titanium dioxide-II [Pbcn, #60] / PBEsol+DMFT / largest persistent d-electron local moment in the paramagnet: 0.028 μ_B / maximum equal-time d-shell moment: 1.155 μ_B
CuAg2Mo2 [I4mm, #107] / DFT-PBEsol / C33: 229.7 GPa / C44: 95.51 GPa / VRH Poisson's ratio: 0.352 / polycrystalline longitudinal elastic wave velocity v_l: 5.113 km s⁻¹ / aggregate shear-wave velocity V_S: 2.444 km s⁻¹ / Debye temperature from elastic wave velocities: 332.6 K
SnCo [P21/m, #11] / DFT-PBEsol (remark: doubtful: it relaxed to a cell whose proportions differ from the given one's by over 8%) / near-Fermi-level density of states (DOS, window half-width ≈ 0.2 eV): 1.014 states/eV per atom / average v_F: 2.495 10⁵ m/s
AgIn3Sb2Te2 [P-4m2] / DFT-PBEsol / polycrystalline shear modulus in the Voigt-Reuss-Hill approximation: 16.87 GPa / VRH Young's modulus: 44.79 GPa / C11: 70.21 GPa / C12: 24.26 GPa / C13: 36.10 GPa / C33: 57.01 GPa
GaAlIn2Se6 [P1, #1] / DFT-PBEsol / electron effective mass: 0.13 mₑ
AuIn2 [Fm-3m], +1.5% uniaxial strain along [110], other dimensions held / DFT-PBEsol / calculated energy band gap: 0.0 eV; vs measured: unstrained AuIn2 (Fm-3m): band gap 0 eV (a metal, no gap)
AgYOS [R-3m, #166] / DFT-PBEsol / enthalpy of formation: -2.0 eV per atom
MgCdSSe [P4/mmm] / DFT-PBEsol / lowest zone-center optical phonon frequency (negative if imaginary): 62.68 cm⁻¹
Pt2Si [I4/mmm] / DFT-PBEsol / atomic volume: 15 Å³/atom; vs measured: volume 15.49 Å³/atom (diffraction)
WBaS4 [I41/a, #88] / GW (G₀W₀@r2SCAN) / calculated minimum direct band gap: 3.031 eV
rhombohedral nickel carbide / DFT-PBEsol / near-Fermi-level density of states (DOS, window half-width ≈ 0.2 eV): 0.650 states/eV per atom
ZnN6 [P21/c] / HSE06+D3(BJ) / calculated minimum direct band gap: 5.386 eV
Zr3FeO [Pm-3m] / AM05+SOC (remark: not the ground state) / near-Fermi-level density of states (DOS, window half-width ≈ 0.2 eV): 0.995 states/eV per atom / maximum spin magnetic moment on a single atom: 2.636 μ_B / largest orbital moment magnitude on any atom: 0.092 μ_B
Sc3Rh3FeCo2Cd3 [Imm2] / DFT-PBEsol / D_calc: 8.587 g/cm³ / mean nearest-neighbour (NN) spacing: 2.675 Å / lattice parameter a: 4.416 Å / b-axis lattice constant: 13.27 Å / c: 6.297 Å / average distance from Fe to its 8 nearest neighbors: 2.763 Å
InAg3 [P63/mmc, #194] / DFT-PBEsol / 300 K lattice-scattering resistivity in the basal plane: 6.354 uOhm cm / phonon contribution to the c-axis resistivity at 300 K: 4.885 uOhm cm / total EPC strength λ: 0.299 / electronic mean free path at T = 300 K: 17.73 nm
Al3Ni2V [P4/mmm, #123] / PET-OMat-S (machine-learned potential) (remark: without LO-TO splitting) / highest-frequency Γ mode without LO–TO splitting: 339 cm⁻¹
PdBi2 [Fm-3m, #225] / DFT (LDA) / near-Fermi-level density of states (DOS, window half-width ≈ 0.2 eV): 0.323 states/eV per atom / average v_F: 8.381 10⁵ m/s
InY3Mg2 [P-3m1, #164] / DFT (LDA) / atomic volume: 25 Å³/atom
InAlSSe2 [Cc, #9] / RPA@r2SCAN / enthalpy of formation: -0.9 eV per atom
CuAuAgSbTe4 [P222, #16], fixed AgAuCuVTe4 cell / TASK / calculated energy band gap: 0.0 eV
ZnPb3Se3Te [R3m, #160] / HSEsol / electron effective mass: 0.20 mₑ
La4Se5S [Pm, #6] / DFT (r2SCAN) / electron effective mass: 0.54 mₑ
SnRh2Ba [R-3m, #166] / r2SCAN+D3(BJ)-ATM / near-Fermi-level density of states (DOS, window half-width ≈ 0.2 eV): 0.658 states/eV per atom / average v_F: 4.525 10⁵ m/s
InTl2Na3O6 [C2/m, #12] / DFT-PBEsol / directionally averaged hole effective mass (harmonic mean): 1.261 mₑ / polycrystalline shear modulus in the Voigt-Reuss-Hill approximation: 46.49 GPa / VRH Young's modulus: 118.6 GPa / VRH Poisson's ratio: 0.275 / polycrystalline longitudinal elastic wave velocity v_l: 4.544 km s⁻¹